| Compound | Space group | Case | Theory | Remark | Result | measured |
|---|---|---|---|---|---|---|
| MgBeSiO4 | Pc, #7 | (010)-oriented surface | r²SCAN | - | surface energy 0.81 J/m² | - |
| Mo3Os2SiC | Fd-3m, #227 | - | PBEsol | - | net magnetic moment 0.00 μB per atom | - |
| IrSi | P213 | (110) surface | r²SCAN | - | work function 4.98 eV | IrSi (Pnma): work function = 5.08 eV (photoemission in UHV) |
| Sr-Hg-Sn compound SrHgSn | P63mc, #186 | - | HSE06 with spin-orbit coupling | - | band gap by HSE06 with spin-orbit coupling 0.00 eV; inversion energy by HSE06 (negative if inverted) -1.13 eV | - |
| magnesium zinc beryllium nitride (MgZnBe4N4) | P2/m, #10 | element: Zn | a learned potential, harmonic, on a structure that the potential relaxed and DFT didn't | - | lowest optical phonon at Γ (negative if imaginary) by a learned potential 146 cm⁻¹; highest phonon at Γ without the LO shift by a learned potential 895 cm⁻¹; lowest phonon among the waves that double the cell (negative if imaginary) by a learned potential 106 cm⁻¹; most imaginary phonon (negative, or 0 if there is none) by a learned potential 0 cm⁻¹; top of the phonon spectrum by a learned potential 1018 cm⁻¹; mean phonon frequency by a learned potential 541 cm⁻¹ | - |
| indium carbide (In3C) | P21/c, #14 | - | r²SCAN | - | volume 22.6 Å³ per atom | - |
| RbAlSiTe4 | I222, #23 | - | diffusion Monte Carlo on cohesion (with LDA's fixed nodes, against r2SCAN) | - | correction by diffusion Monte Carlo to the cohesive energy 0.13 eV per atom | - |
| Rb-Au-In-Sn compound Rb4AuInSn3 | Cc, #9 | - | r²SCAN | - | volume 39.7 Å³ per atom | - |
| W-Re compound WRe3 | P42/mmc, #131 | (100)-oriented surface | r²SCAN | - | surface energy 3.20 J/m² | - |
| lithium zinc scandium sulfide (LiZn2ScS4) | P3m1, #156 | (11-20)-oriented surface | r2SCAN+rVV10 | - | surface energy 0.87 J/m² | - |
| ZnAl2SiN4 | Cmc21 | - | r²SCAN | - | density 4.08 g/cm³; energy above competing phases -3 meV/atom; cohesive energy 5.36 eV/atom | - |
| ordered BiTe0.5Se2.5 | P-3m1, #164 | - | r2SCAN+rVV10 | - | density 6.87 g/cm³; energy above competing phases 13 meV/atom; cohesive energy 2.90 eV/atom; states at Fermi level 0.01 per eV per atom | - |
| calcium iron nitride (CaFeN2) | P21/c, #14 | - | r²SCAN | - | density 3.99 g/cm³; cohesive energy 4.67 eV/atom; states at Fermi level 0.226 per eV per atom | - |
| CuCr4VOS7 | R3m, #160 | (0001)-oriented surface | r²SCAN | may be polar | surface energy 1.18 J/m² | - |
| potassium vanadium telluride (KV2Te2) | I4/mmm, #139 | - | r2SCAN+rVV10 | - | largest atomic moment 1.88 μB; magnetisation 0.00 T; size of the spin polarisation at Fermi level 0.00 %; lead of parallel spins over the best other order -115 meV per magnetic atom | - |
| KMn2AsTe | I4mm | (001) surface | r2SCAN+rVV10 | may be polar | surface energy 0.42 J/m² | - |